DFT results

## InGaAs$_{2}$ (P3m1)
PBE+D3(BJ) results
mean atomic volume: 25.9 Å^3/atom

## Fe2O3 (R-3c)
SevenNet-0 (machine-learned potential) results
mean atomic volume: 10.7 Å^3/atom
measured: Fe2O3 (C2/c): volume 10.07 Å³/atom (293 K, diffraction)

## GeTeSe$_{4}$ (Cmmm)
GGA-PBEsol results
mean atomic volume: 26.3 Å^3/atom

## Nd2NiO4 (Fmmm), at 10 GPa
rigid-ion Morse (force field) results
mean atomic volume: 12.6 Å^3/atom
measured: Nd2NiO4 (Cmce) at ambient pressure: volume 13.04 Å³/atom (diffraction)

## Hf$_{2}$ZrTiO$_{8}$ (I-42m), uniaxial strain ε = +0.8% along [100]
PET-OMAD-S (machine-learned potential) results
mean atomic volume: 10.8 Å^3/atom

## InSe (P6$_{3}$/mmc)
r²SCAN results
mean atomic volume: 25.4 Å^3/atom

## Zr5Sn3 (P63/mcm)
BLYP results
mean atomic volume: 24.0 Å^3/atom

## rhombohedral Sb (R-3m), +2% biaxial strain in the (0001) plane
DFT-LDA results
mean atomic volume: 30.3 Å^3/atom
measured: unstrained Sb (R-3m): volume 29.96 Å³/atom (4 K, diffraction)

## Ni$_{3}$Al$_{4}$ (C2/m), -1.2% biaxial strain parallel to (100)
GGA-PBEsol results
mean atomic volume: 13.9 Å^3/atom

## MgTl2C2 (P-3m1)
PET-OMAD-S (machine-learned potential) results
mean atomic volume: 16.5 Å^3/atom

## NiAs-type TiS, uniaxial strain ε = -1% along [0001]
PET-OMAD-S (machine-learned potential) results
mean atomic volume: 14.2 Å^3/atom
measured: unstrained TiS (P63/mmc): volume 15.18 Å³/atom (diffraction)

## γ-HAlO$_{2}$ (Cmc2$_{1}$), +1.6% biaxial strain parallel to (010)
DFT-LDA results
mean atomic volume: 7.6 Å^3/atom
measured: unstrained HAlO2 (Cmc21): volume 8.16 Å³/atom (diffraction)

## NiClI (R3m)
PBE+D3(BJ) results
mean atomic volume: 23.8 Å^3/atom

## InAl$_{2}$ (P-3m1)
GGA-PBE results
mean atomic volume: 20.4 Å^3/atom

## SnO2 (P42/nmc), at 2 GPa
GGA-PBE results
mean atomic volume: 11.6 Å^3/atom
measured: SnO2 (P42/mnm) at ambient pressure: volume 11.91 Å³/atom (diffraction)

## RbY2CuS4 (Cmcm)
GGA-PBEsol results
mean atomic volume: 22.5 Å^3/atom

## SrBi$_{3}$ (Pm-3m)
GGA-PBEsol results
mean atomic volume: 31.0 Å^3/atom

## rock-salt LaS (Fm-3m), at 1 GPa
GGA-PBEsol results
mean atomic volume: 24.2 Å^3/atom
measured: LaS (Fm-3m) at ambient pressure: volume 25.08 Å³/atom (diffraction)

## ZrTiN$_{2}$ (P3m1)
DFT-LDA results
mean atomic volume: 10.4 Å^3/atom

## Hf$_{3}$SnO$_{8}$ (Pm-3m)
MACE-MPA-0 (machine-learned potential) results
mean atomic volume: 11.0 Å^3/atom

## BaCdC2O6 (R-3m)
PBEsol+D3(BJ) results
mean atomic volume: 13.3 Å^3/atom

## Pb$_{2}$HfSnO$_{6}$ (P4/mmm)
DFT-LDA results
mean atomic volume: 13.4 Å^3/atom

## BaPbZr$_{2}$O$_{6}$ (Pmm2)
vdW-DF results
mean atomic volume: 15.6 Å^3/atom

## HgZnSSe (R3m)
DFT-LDA results
mean atomic volume: 23.1 Å^3/atom

## Hf3S4Se2 (Cm), -0.5% biaxial strain in the (010) plane
SevenNet-0+D3(BJ) (machine-learned potential) results
mean atomic volume: 22.0 Å^3/atom

## GeSb2Te4 (I-4m2), at 2 GPa
DFT-LDA results
mean atomic volume: 29.1 Å^3/atom

## Al8Te2Se5S (Pm)
PBE+D3(BJ) results
mean atomic volume: 25.8 Å^3/atom

## SrGeS$_{3}$ (R32)
MACE-MPA-0 (machine-learned potential) results
mean atomic volume: 24.2 Å^3/atom

## TiSn$_{2}$Se$_{6}$ (R-3), -1.5% biaxial strain parallel to (0001)
DFT-LDA results
mean atomic volume: 22.9 Å^3/atom

## O3-KCrS$_{2}$
GGA-PBEsol results
mean atomic volume: 19.6 Å^3/atom
measured: volume 19.99 Å³/atom (diffraction)

## AuCuAs (P4/nmm)
PET-OMat-S (machine-learned potential) results
mean atomic volume: 17.2 Å^3/atom

## thortveitite-type Cd$_{2}$As$_{2}$O$_{7}$ (C2/m), uniaxial strain ε = -3.6% along [001]
MACE-MPA-0 (machine-learned potential) results
mean atomic volume: 14.4 Å^3/atom
measured: unstrained Cd2As2O7 (C2/m): volume 13.55 Å³/atom (293 K, diffraction)